DFT results

| formula | symmetry | experiment | theory | bulk modulus K [GPa] |
|---|---|---|---|---|
| Ag | Fm-3m | bulk modulus 104 GPa (single crystal, 300 K, ultrasonic pulse-echo) | PET-MAD-S 1.6 (machine-learned potential) | 84 |
| hcp Mg | P6$_{3}$/mmc | bulk modulus 35.4 GPa (hcp, polycrystal) | DFT-PBE | 36 |
| VTaC$_{2}$ | P4/mmm | - | DFT-PBEsol | 329 |
| Ga2CS | R3m | - | PET-MAD-S 1.6 (machine-learned potential) | 94 |
| Mo$_{2}$WO$_{9}$ | Cmmm | - | DFT-r2SCAN | 182 |
| HfZrN$_{2}$ | P4/mmm | - | DFT-PBEsol | 281 |
| Pb$_{4}$SnSe$_{5}$ | I4/mmm | - | MACE-MPA-0 (machine-learned potential) | 44 |
| Cd$_{8}$Se$_{3}$STe$_{4}$ | P3m1 | - | SevenNet-0 (machine-learned potential) | 37 |